Calculated properties

Crystal  Symmetry  System  observed  Theory  Remark  Result
ordered Ga0.75Al0.25P0.75Sb0.25  R3m  -  -  HSE  -  theoretical lowest direct band-gap energy E_dir 0.673 eV; hole effective mass (harmonic mean over directions) 0.205 m_0
cubic CeO2  -  +1.5% axial strain in the [001] direction  unstrained CeO2 (cubic fluorite, Fm-3m): highest zone-centre phonon 462 cm⁻¹ (powder, Raman spectroscopy)  r²SCAN  without LO-TO splitting  highest phonon wavenumber at q = 0 (without LO–TO splitting) 438 cm-1
Ba2FeO2F2  I4/mmm  -  -  r²SCAN+rVV10  -  DOS within ~0.2 eV of EF 0.077 states/eV per atom; DOS spin polarization near EF -32.44 %; maximum site-projected spin moment 3.466 μ_B
Na2Ga2OSe3  C2  -  -  GGA-PBEsol  -  mean atomic volume 22 A^3/atom
Li6SbO5I  F-43m  -  -  GGA-PBEsol  -  Poisson's ratio (Voigt–Reuss–Hill average) 0.262; polycrystalline longitudinal sound velocity 5.044 km/s; speed of sound (shear waves, polycrystal) 2.863 km/s; Debye characteristic temperature from elastic data 404.8 K
Sr2MgSe3  P-3m1  -  -  LDA  -  hole effective mass (harmonic mean over directions) 0.360 m_0
Al2CS  P-4m2  -  -  LDA  -  me* 0.27 m_0
ordered Mn3Al0.5Ga0.5N  Fm-3m  -  -  PET-OMat-S (machine-learned potential)  without LO-TO splitting  highest phonon wavenumber at q = 0 (without LO–TO splitting) 643 cm-1
AlZrZnSn  Pmmm  -  -  GGA-PBEsol  -  mean atomic volume 18 A^3/atom
ilmenite-type CaSnO3  -  -  volume 13.29 Å³/atom (diffraction)  r²SCAN  -  mean atomic volume 13 A^3/atom
Sc4SnN2Se  P-6m2  constrained to the Sc4SnC2Se lattice  -  GGA-PBEsol  -  ρab (phonon-limited, 300 K) 20.23 μΩ-cm; λep 0.306; average distance an electron travels between collisions at 300 K 6.734 nm
Ba2CaSeO6  Fm-3m  -  -  PBEsol+D3(BJ)  -  E_f -2.4 eV/atom
CoNiAl2  P4/mmm  constrained to the CoNiZn2 lattice  -  PET-OMat-S (machine-learned potential)  without LO-TO splitting  highest phonon wavenumber at q = 0 (without LO–TO splitting) 322 cm-1
K2SnZn2Te4  C2/m  -  -  PBEsol+U  -  mean atomic volume 32 A^3/atom
NbWSi  Pnma  -  -  PET-OMat-S (machine-learned potential)  -  modulus of rigidity (Hill average) 111.2 GPa; E_VRH 285.1 GPa; Poisson's ratio (Voigt–Reuss–Hill average) 0.282; polycrystalline longitudinal sound velocity 5.858 km/s; speed of sound (shear waves, polycrystal) 3.225 km/s; Debye characteristic temperature from elastic data 426.6 K
Pt5Al3  Cmmm  -  -  HSE  -  wavenumber of the lowest-lying optical phonon at the Brillouin zone centre (negative if imaginary) 44.74 cm-1
YRuGa  P-6m2  -  -  r²SCAN  -  lattice parameter a 4.330 Å; lattice parameter c 3.602 Å; calculated density 7.374 g/cm³; mean nearest-neighbour distance 2.694 Å
AuCoTe2  P6_3/mmc  -  -  r²SCAN+rVV10  doubtful  DOS within ~0.2 eV of EF 0.406 states/eV per atom
LuAuO2  P63/mmc  -  -  GGA-PBEsol  -  wavenumber of the lowest-lying optical phonon at the Brillouin zone centre (negative if imaginary) 22.10 cm-1
MgRh2In  P4/mmm  -  -  PET-OMat-S (machine-learned potential)  -  modulus of rigidity (Hill average) 69.16 GPa; E_VRH 177.2 GPa; elastic stiffness c11 233.8 GPa; elastic stiffness c12 68.04 GPa; elastic stiffness c13 101.4 GPa; elastic stiffness c33 204.3 GPa
ZrNi2B2  I4/mmm  -  -  r²SCAN  -  DOS within ~0.2 eV of EF 0.532 states/eV per atom; ħω_p (directional average) 4.844 eV; bare in-plane plasma frequency ωp,ab 3.898 eV; intraband plasma energy for polarisation parallel to the c axis 6.324 eV; ⟨ρλ⟩ (orientational average) 9.909 10⁻¹⁶ Ω m²; ρλ figure of merit for basal-plane transport 13.00 10⁻¹⁶ Ω m²
WO3  P4/nmm  -  volume 13.83 Å³/atom (diffraction)  r²SCAN  -  mean atomic volume 14 A^3/atom
SiP  R3m  under 4 GPa pressure  -  r²SCAN+D3(BJ)  -  volumetric strain -8.428 %
GaSeI  P2_1/m  -  -  LDA  -  mean atomic volume 30 A^3/atom
hexagonal La2O3  P-3m1  -0.75% axial strain in the [1-100] direction  unstrained La2O3 (P-3m1): static permittivity 30 (approximate)  GGA-PBEsol  -  low-frequency dielectric constant 26
Sr2SeBr2  C2/m  -  -  vdW-DF3-opt2  -  theoretical band-gap energy 3.3 eV
Ga2Al2N3P  P3m1  under 5 GPa pressure  -  r²SCAN  -  DOS within ~0.2 eV of EF 0.048 states/eV per atom
MgIr2  Fd-3m  -  -  GGA-PBEsol  without LO-TO splitting  highest phonon wavenumber at q = 0 (without LO–TO splitting) 277 cm-1
Ta3Mn  Cmmm  constrained to the W3Mn lattice  -  HSE03  -  theoretical band-gap energy 0.0 eV
B8 AlAs  -  -1% axial strain in the [0001] direction  unstrained AlAs (F-43m): volume 22.67 Å³/atom (diffraction)  BEEF-vdW  -  mean atomic volume 19 A^3/atom
Sc3MnIn2  P4/mmm  -  -  HSE  doubtful  mean atomic volume 22 A^3/atom
Pt5Au  P4/mmm  under 10 GPa pressure  -  TPSS  -  DOS within ~0.2 eV of EF 1.433 states/eV per atom